Sr2Nb2O7 (space group Cmc21) / BLYP / ε_s 89.0 [lab value: static permittivity 42 (at 100 kHz)]
chalcopyrite CdSiAs2 / PBE0 / ε_s 12.5
AlAs / r²SCAN+D4 / ε_s 10.1 [lab value: static permittivity 10.06 (zincblende)]
gamma-AgI / r2SCAN / ε_s 6.6 [lab value: static permittivity 7 (zinc blende)]
monoclinic CaV2O6 (space group C2/m) / PBEsol / ε_s 11.2 [lab value: static permittivity 10.2 (powder, microwave dielectric measurement)]
KTA (KTiO(AsO4)) / revPBE / ε_s 18.2 [lab value: static permittivity 18]
Sr3Ga3TaSi2O14 (space group P321) / r2SCAN / ε_s 13.8 [lab value: static permittivity 11.8 (langasite type, single crystal, along a, 298 K)]
BaHo2ZnO5 (space group Pnma) / PBEsol / ε_s 20.2 [lab value: static permittivity 17.2 (ceramic, at 9.8 GHz)]
monoclinic CaTe2O5 (space group P21/c) / r2SCAN / ε_s 12.8 [lab value: CaTe2O5 (phase not stated): static permittivity 19.3 (ceramic, at 10 GHz)]
orthorhombic PrScO3 / revPBE / ε_s 29.7 [lab value: PrScO3 (Pnma): static permittivity 29 (film, along b, microwave microscopy)]
ReO3-type ScF3 / RPBE / ε_s 9.7
Bi4Si3O12 (space group I-43d) / PBE0 / ε_s 14.5 [lab value: static permittivity 13.7 (eulytite, single crystal, 298 K)]